DFT results

| compound | symmetry | case | method | result | expt. |
|---|---|---|---|---|---|
| Ga2FeHf | Cmcm, #63 | - | PBEsol | E_f -0.39 eV/atom | - |
| PtIrCa2O6 | P-3m1, #164 | - | LDA | calculated band gap Eg 0.00 eV | - |
| Ir5Ru4 | I4/mmm, #139 | - | r2SCAN | E_f -0.03 eV/atom | - |
| hP12-WB2 | P63/mmc | - | r2SCAN | length of lattice vector a 3.010 angstrom; c-axis lattice parameter 13.97 angstrom; ρ 12.45 g/cm^3; average nearest-neighbor distance ⟨dNN⟩ 1.936 angstrom | a = 2.981 Å (powder, 300 K, X-ray diffraction); WB2 (hexagonal): density 12.75 g/cm³ |
| CaHF | P-43m, #215 | - | WC | median energy of optical transitions 8.330 eV | - |
| ordered CuAl0.5Ga0.5Se2 | I-4, #82 | - | PBEsol | CBM effective mass 0.07 m0 | - |
| ordered Ba0.5Ca0.5Ta0.5Nb0.5O3 | F-43m, #216 | +2% uniaxial strain along [001] | SOGGA | DOS near EF (about ±0.2 eV) 0.252 states/eV per atom; strain energy 5.074 meV/atom; uniaxial normal stress (compression negative) 6.271 GPa | - |
| PbTl2Br4 | C2/m, #12 | -3.6% uniaxial strain along [100], other dimensions held | mBEEF | calculated band gap Eg 2.64 eV | - |
| GaPdW4S8 | F-43m, #216 | - | PBEsol | longitudinal sound speed in the polycrystalline material 4.611 km s⁻¹; shear sound speed (polycrystalline) 1.656 km s⁻¹; θD from the mean sound velocity 214.3 K | - |
| CrZn3 | I4/mmm | - | r2SCAN | average volume per atom 14.2 Å3/atom | - |
| UCo2Ge2 | I4/mmm | - | r2SCAN | total magnetic moment per atom 0.79 μB per atom | - |
| Ga2PSb | P3m1 | P3m1 order with 38% unlike pairs | SevenNet-0 (machine-learned potential) | average volume per atom 24.9 Å3/atom | - |